Sr3TiSnO7 [I4mm]
functional: GGA-PBEsol
mh* (harmonic average over directions): 1.398 m0

hexagonal LiO [P63/mmc], started as P63/mmc
functional: HSE12s
calculated direct band gap: 4.944 eV
experiment: optical gap = 3.0 eV (powder, 295 K, UV/Vis diffuse reflectance)

V-Ni compound V7Ni [I4/mmm, No. 139]
functional: r2SCAN meta-GGA
average DOS within approximately ±0.2 eV of the Fermi level: 0.919 states/eV per atom

Sc2BiSe (scandium bismuth selenide) [R3m, No. 160]
functional: MS1
mean atomic volume: 23.8 Å^3/atom

Ba2CoPO6 [Fm-3m, No. 225], magnetic moments reversed on every other (001) plane
functional: GGA-PBEsol
total energy with respect to the ferromagnetically initialised solution: -206.7 meV per Co atom

krypton [R-3m, No. 166]
functional: PET-OMAD-S+D3(BJ) (machine-learned potential)
mean atomic volume: 131.5 Å^3/atom

Rb2InAsBr6 [R-3, No. 148]
functional: HSE06 hybrid DFT
me*: 0.20 m0

BaMgCu [P4/nmm], on the lattice of BaMgAu
functional: sX-LDA
average DOS within approximately ±0.2 eV of the Fermi level: 0.739 states/eV per atom

Si2HCl5 [P21/c, No. 14], at a pressure of 0.5 GPa
functional: r2SCAN+D3(BJ)-ATM
mh* (harmonic average over directions): 2.673 m0

Be2CdZn2Se5 (beryllium cadmium zinc selenide) [I-4m2, No. 119]
functional: PET-OMat-S (machine-learned potential)
mean atomic volume: 22.1 Å^3/atom

C18H10Cl2N2O4 [P21/c, No. 14]
functional: rVV10
remark: doubtful
unit-cell parameter b: 3.765 Å

Mg7SnO8 (magnesium tin oxide) [R-3m, No. 166]
functional: r2SCAN meta-GGA
ΔHf: -2.70 eV per atom

C22H10Cl4N2 [P-1, No. 2], at a pressure of 1.5 GPa
functional: sX-LDA
calculated VBM–CBM gap: 1.63 eV

AuVTe2 (gold vanadium telluride) [R-3m, No. 166], at a pressure of 15 GPa
functional: r2SCAN meta-GGA
calculated VBM–CBM gap: 0.00 eV

HfTi2S6 (hafnium titanium sulfide) [P-31m, No. 162]
functional: GW (G₀W₀@r2SCAN)
calculated VBM–CBM gap: 1.20 eV

Pb3Hg2S3Te2 [I-4m2, No. 119]
functional: r2SCAN meta-GGA
remark: doubtful
me*: 0.52 m0

Zn4HgSeTe4 [P1, No. 1], under biaxial strain of +1.6% in the (001) plane
functional: r2SCAN meta-GGA
me*: 0.09 m0

Ru-Ir-Ni-Al compound RuIrNi3Al5 [P4mm, No. 99]
functional: r2SCAN meta-GGA
lattice parameter along the a axis: 2.942 Å
c: 14.35 Å
mass density: 8.078 g/cm3
mean NN distance: 2.515 Å
d_min(Ni–first shell): 2.493 Å
maximum first-shell Ni–neighbour separation r_max: 2.942 Å

RaAg2SiS4 [I222, No. 23]
functional: r2SCAN meta-GGA
mh* (harmonic average over directions): 0.477 m0

C3IN [P21/m], at 3 GPa
functional: GLLB-SC
remark: doubtful
mh* (harmonic average over directions): 3.284 m0

Sr-Cu-Al compound Sr2Cu2Al [R-3m, No. 166], under biaxial strain of +1.2% in the (0001) plane
functional: GGA-PBEsol
average DOS within approximately ±0.2 eV of the Fermi level: 0.676 states/eV per atom
ΔE vs. the undeformed cell: 3.123 meV atom⁻¹
direction-averaged in-plane stress σip (positive for tension): 1.359 GPa

TiInBr6 (titanium indium bromide) [R-3, No. 148]
functional: PBEsol+SOC
average DOS within approximately ±0.2 eV of the Fermi level: 0.341 states/eV per atom

Ti4InN2S [P-6m2, No. 187], +2.4% biaxial strain parallel to (11-20), zero out-of-plane strain
functional: HSE06 hybrid DFT
calculated VBM–CBM gap: 0.00 eV

PICl6 [P-421m, No. 113], at a pressure of 4 GPa
functional: HSE06+D3
mean atomic volume: 25.4 Å^3/atom